Simulation summary

The (1 1 0) surface of α-copper indium selenide (8.3-Å-thick slab) was studied in DFT-PBE, where its ionization energy equals 5.0 eV. Experimentally, CuInSe2 (I-42d) has an ionisation energy of 5.65 eV (single crystal, (011) face, photoelectron spectroscopy).

The (11-20) surface of trigonal ordered Mg$_{0.25}$Cd$_{0.25}$Zn$_{0.5}$S (P3m1) (9.8-Å-thick slab) was studied in PBE+D3(BJ), where its ionization energy equals 6.1 eV.